tetragonal intermetallic Fe4CoPd2Ni (P4/mmm) was studied in EAM (force field), where its lowest zone-center optical phonon frequency (negative if imaginary) equals 83.26 cm-1. Within PBEsol, monoclinic BiO2 (bismuth oxide) (C2/c) (+1% biaxial strain in the (001) plane) is found to have a volume of 14.2 Å³/atom. Experimentally, unstrained BiO2 (C2/c) has a volume of 13.98 Å³/atom (diffraction).